Simulation summary

The (100) surface of AlGaN2 [P-4m2] (14.1 Å film) was studied in PBE+D3(BJ), where its electron affinity equals 3.5 eV.
The (10-10) surface of wurtzite GaN [P63mc] (11.0 Å film) was studied in vdW-DF2, where its electron affinity equals 4.3 eV. In experiments on it, the electron affinity is 4.06 eV ((10-10) face, scanning tunnelling spectroscopy in vacuum).
The (110) surface of B1 table salt (6.0 Å thick layer) was studied in DFT (PBE), where its electron affinity equals 2.1 eV. As measured, NaCl (Fm-3m) has an electron affinity of 0.8 eV (published photoelectric threshold minus luminescence-excitation gap).
Within DFT-LDA, a sheet of orthorhombic Bi2Se3 [Pnma] (2 layers) is found to have an electron affinity of 4.6 eV.
The (010) surface of B3AlP2As2 [Cm] (3.4 Å thick layer) was studied in HSE06+D3(BJ), where its electron affinity equals 3.8 eV.
A sheet of zinc(II) selenide [P4/nmm] (thickness of 4 layers) was studied in DFT-LDA, where its electron affinity equals 4.3 eV. In experiments on ZnSe (F-43m), the electron affinity is 4.09 eV (300 K).
The (110) surface of HfSnS4 [Imma] (7.7 Å film) was studied in DFT (PBE), where its electron affinity equals 5.4 eV.
Within rev-vdW-DF2, a sheet of Ge2SSe [Pmc21] (4 layers) (remark: doubtful) is found to have an electron affinity of 4.1 eV.
The (100) surface of rutile SnO2 [P42/mnm] (7.2 Å film) was studied in HSE06@PBE, where its electron affinity equals 6.3 eV. Experiment gives SnO2 (P42/mnm) an electron affinity of 4.8 eV.
Within r2SCAN meta-GGA, the (11-20) surface of Sn2GeSi [R3m] (6.4 Å film, hydrogen-capped) is found to have an electron affinity of 3.5 eV.
Within DFT (PBEsol), the (110) surface of CdZnTe2 [I-42d] (4.4 Å thick layer) is found to have an electron affinity of 3.2 eV.
The (110) surface of SrCaOsH6 [F-43m] (10.4 Å film) was studied in HSE06@PBE, where its electron affinity equals 1.7 eV.
The (11-20) surface of CuPt-ordered InAlP2 (8.1 Å thick layer) was studied in DFT (PBE), where its electron affinity equals 4.0 eV.
A (110) film of caesium iodide (slab thickness of about 11 Å) was studied in HSEsol, where its electron affinity equals 1.5 eV.
Within r²SCAN+D3(BJ), a sheet of Sn3ZnO4 [Pmm2] (3 layers) (remark: doubtful) is found to have an electron affinity of 2.8 eV.
Within DFT (PBE), the (110) surface of CsKF2 [P4/mmm] (8.8 Å thick layer) is found to have an electron affinity of 0.8 eV.